formula  symmetry  case  functional  remark  highest optical phonon frequency at Γ [cm^-1]  expt.
ThNBr  P4/nmm, tetragonal  under biaxial strain of -1.5% in the (001) plane  r²SCAN  without LO-TO splitting  602  -
Ga₃AgBa  I4̄m2, tetragonal  -  r²SCAN  without LO-TO splitting  166  -
TaNaOCl₄  C2, monoclinic  under biaxial strain of -0.8% in the (100) plane  HSE06+D3(BJ)  doubtful: the cell's symmetry or starting geometry may have kept it from a lower structure; without LO-TO splitting  473  -
IrNb₇  I4/mmm, tetragonal  -  r²SCAN  without LO-TO splitting  247  -
MoNb₅  Cmmm, orthorhombic  uniaxially strained by -1.2% along [010]  PBEsol  without LO-TO splitting  237  -
Sn₃S₄Te₂  P3m1, trigonal  -  rVV10  without LO-TO splitting  295  -
Al₄Ni₅Hf  P4/mmm, tetragonal  -  MACE-MPA-0 (machine-learned potential)  without LO-TO splitting  339  -
CsLiMnTe2  I-4m2  +1.6% biaxial strain in the (001) plane, other dimensions held  HSEsol  not the ground state; without LO-TO splitting  307  -
ordered Nb₃Mo₀.₅W₁.₅  Amm2, orthorhombic  -  PBEsol  without LO-TO splitting  246  -
CuSc₂La  P4mm, tetragonal  -  HSE12s  without LO-TO splitting  196  -
Zn₂Cd₃STe₄  Imm2, orthorhombic  -  PET-OMAD-S (machine-learned potential)  without LO-TO splitting  244  -
GaSb-I  -  under an applied pressure of 3 GPa  PBEsol  without LO-TO splitting  237  GaSb (F-43m): highest zone-centre phonon = 226 cm⁻¹ (by Raman scattering, on a bulk sample)
Ga₂ZnSiAs₄  I4̄2m, tetragonal  under biaxial strain of -1% in the (100) plane  PET-OMAD-S (machine-learned potential)  without LO-TO splitting  382  -
Ga₂FeSi  P6₃/mmc, hexagonal  -  PBEsol  without LO-TO splitting  375  -
In₄P₃Bi  Amm2, orthorhombic  -  PBEsol  without LO-TO splitting  300  -
cubic Si₃N₄  -  +3% (111) biaxial strain, out-of-plane dimension fixed  PBEsol  without LO-TO splitting  882  unstrained Si3N4 (beta, P63/m): highest zone-centre phonon = 1045 cm⁻¹ (ceramic, 300 K, micro-Raman)
Ag₃CrSe₄  P4̄3m, cubic  -  PBEsol  without LO-TO splitting  287  -
BiYOS₂  Ima2, orthorhombic  -  r²SCAN  without LO-TO splitting  522  -
Ti₃Si  I4/mmm, tetragonal  -  BEEF-vdW  without LO-TO splitting  327  -
SnW₂S₃Se₃  Cm, monoclinic  under biaxial strain of +0.8% in the (001) plane  rVV10  without LO-TO splitting  355  -
AgBSe₂  Cc, monoclinic  under an applied pressure of 8 GPa  r²SCAN  without LO-TO splitting  685  -
Na₂FrAsS₄  I4̄2m, tetragonal  -  PET-MAD-S 1.6 (machine-learned potential)  without LO-TO splitting  390  -
SnCoMn₂  F4̄3m, cubic  uniaxially strained by +1.2% along [111]  r²SCAN  without LO-TO splitting  246  -
Hf₆CNO  P312, trigonal  uniaxial [11̄00] strain of -4.5%, laterally clamped  PET-OMAD-S (machine-learned potential)  without LO-TO splitting  646  -
LaAlO3  Imma  on the lattice of YAlO3  PET-OMAD-S (machine-learned potential)  without LO-TO splitting  840  -
SrIr3B2  P6/mmm  on the lattice of BaIr3B2  PBEsol  without LO-TO splitting  620  -
ordered Mg₀.₅Zn₀.₅O  P6̄m2, hexagonal  -  PBEsol  without LO-TO splitting  507  -
Zn₃AuPt₂  P4/mmm, tetragonal  under an applied pressure of 1.5 GPa  r²SCAN  without LO-TO splitting  211  -
Ca₄AsSbO  I4mm, tetragonal  under biaxial strain of +0.8% in the (100) plane  r²SCAN  without LO-TO splitting  384  -
SnCu₂O₃  Imm2, orthorhombic  -  PET-MAD-S 1.6 (machine-learned potential)  without LO-TO splitting  616  -
InLuSe₂  R3m, rhombohedral  +1% (0001) biaxial strain, out-of-plane dimension fixed  HSE06  without LO-TO splitting  163  -
ordered Si₁.₅Ge₀.₅C₃  Cm, monoclinic  -  HSE06  without LO-TO splitting  998  -